USbS in I4/mmm was studied in PBEsol, where its f → unoccupied band transition energy within Hubbard-I equals 1.3 eV.
Within r²SCAN, KPdF6 in R-3 is found to have a largest local moment of 0.35 μB, a μ_0M_s of 0.10 T, an absolute value of the spin polarization at EF of 100 % and an energy of the lowest non-ferromagnetic order relative to the ferromagnetic state of 21 meV per magnetic atom.
cubic triberyllium dinitride was studied in r2SCAN+rVV10, where its volume equals 6.7 Å^3/atom. In experiments on it, the volume is 6.75 Å³/atom (diffraction).
Within r2SCAN+D4, zirconium(II) chloride in R-3 is found to have a calculated density of 3.75 g/cm^3 and a formation energy with respect to competing phases of 73 meV atom⁻¹.
zinc(II) bromide in P3121 was studied in r2SCAN+rVV10, where its calculated density equals 4.34 g/cm^3 and its E_coh equals 2.53 eV per atom. Experiment gives ZnBr2 (I41/acd) a density of 4201 kg/m³ (298 K) and a cohesive energy of 159.6 kcal/mol (298 K).
Within HSE06, Li4SeO5 in C2/c is found to have a calculated electronic band gap of 4.97 eV.
Within r2SCAN+rVV10, K4HgAs2 in R-3m is found to have a calculated density of 3.23 g/cm^3, a formation energy with respect to competing phases of -67 meV atom⁻¹ and an E_coh of 2.06 eV per atom.
Within PBE, AgMnF6 in P-1 is found to have a magnetization M of 0.25 μ_B/atom.
Within PBE, SmNi2Zn in Pmma is found to have a calculated density of 8.18 g/cm^3, a formation energy with respect to competing phases of -16 meV atom⁻¹ and a density of states at the Fermi level of 0.77 per eV per atom.
Na2W3O10 in I4/mmm was studied in r²SCAN, where its formation energy from the elements equals -2.27 eV per atom.
Within r2SCAN+rVV10, Sr3Bi2Te3 in Pmn21 is found to have a volume of 36.8 Å^3/atom.
RbClO3 in R3m was studied in PBE, where its magnetization M equals 0.00 μ_B/atom.
Within r2SCAN+rVV10, CdI2-type palladium ditelluride is found to have a volume of 24.5 Å^3/atom. Experimentally, it has a volume of 23.90 Å³/atom (113 K, diffraction).
KBaMn2Bi3 in I4/mmm was studied in r²SCAN, where its largest local moment equals 4.33 μB, its μ_0M_s equals 0.00 T, its absolute value of the spin polarization at EF equals 0.0 % and its energy of the lowest non-ferromagnetic order relative to the ferromagnetic state equals -247 meV per magnetic atom.
Cs2CaThO4 in P2/m was studied in HSE06, where its calculated electronic band gap equals 3.60 eV.
Within r2SCANh, Ag5Cu3S4 in Pmm2 is found to have a magnetization M of 0.00 μ_B/atom.
Ta4VC5 in C2/m (spin-paired calculation) was studied in r2SCAN+rVV10, where its formation energy from the elements equals -0.68 eV per atom.
ThZr2O6 in P-31m was studied in r²SCAN, where its volume equals 14.3 Å^3/atom.
Within r2SCAN+rVV10, Mg3Cd2O4(OH)2 in P-3m1 is found to have a volume of 10.0 Å^3/atom.
Ag6V2F9 in C2/c was studied in r2SCAN+U, where its bulk modulus (K) equals 58 GPa, its shear elastic modulus equals 17 GPa and its Young's modulus (Y) equals 47 GPa.
Within r2SCAN+rVV10, Na2LaGdTe4 in Cccm is found to have a magnetization M of 0.00 μ_B/atom.
RuSe2 in Pa-3 was studied in HSE06, where its calculated electronic band gap equals 1.26 eV. As measured, it has a band gap of 0.76 eV (single crystal, optical absorption).
Within HSE06, Li3VS4 in Pmn21 is found to have a calculated electronic band gap of 2.65 eV.
iron monosilicide in I-4m2 was studied in r²SCAN, where its magnetization M equals 0.00 μ_B/atom. In experiments on FeSi (phase not stated), the saturation moment per atom is 0.1 μB (5 K, disordered alloy, per Fe atom, magnetisation measurements).
Within PBE, ditantalum carbide in Pnnm (spin-paired calculation) is found to have a shear elastic modulus of 142 GPa and a Young's modulus (Y) of 361 GPa.
LiLa2HO3 in Immm was studied in r²SCAN, where its shear elastic modulus equals 80 GPa and its Young's modulus (Y) equals 199 GPa.
Within r2SCAN+U, Cs6FeMo2O10 in P-1 is found to have a calculated density of 4.16 g/cm^3 and a formation energy with respect to competing phases of 29 meV atom⁻¹.
nickel dichloride in Fd-3m was studied in r2SCAN+U, where its largest local moment equals 1.67 μB, its μ_0M_s equals 0.38 T and its energy of the lowest non-ferromagnetic order relative to the ferromagnetic state equals 4.1 meV per magnetic atom. In experiments on NiCl2 (R-3m), the ordered moment is 2.11 μB (for Ni).
Within r2SCAN+rVV10, Ba2SrBi2 in P-3m1 is found to have a calculated density of 5.86 g/cm^3, a formation energy with respect to competing phases of 49 meV atom⁻¹ and an E_coh of 3.41 eV per atom.
Within PBE, Ac2O2Se in Pnma is found to have a formation energy from the elements of -2.98 eV per atom.
CdPoO3 in Cc was studied in r2SCAN+rVV10, where its shear elastic modulus equals 20 GPa and its Young's modulus (Y) equals 55 GPa.
Within r2SCAN+rVV10, Sr(OH)2·2H2O in Aea2 is found to have a formation energy from the elements of -1.44 eV per atom.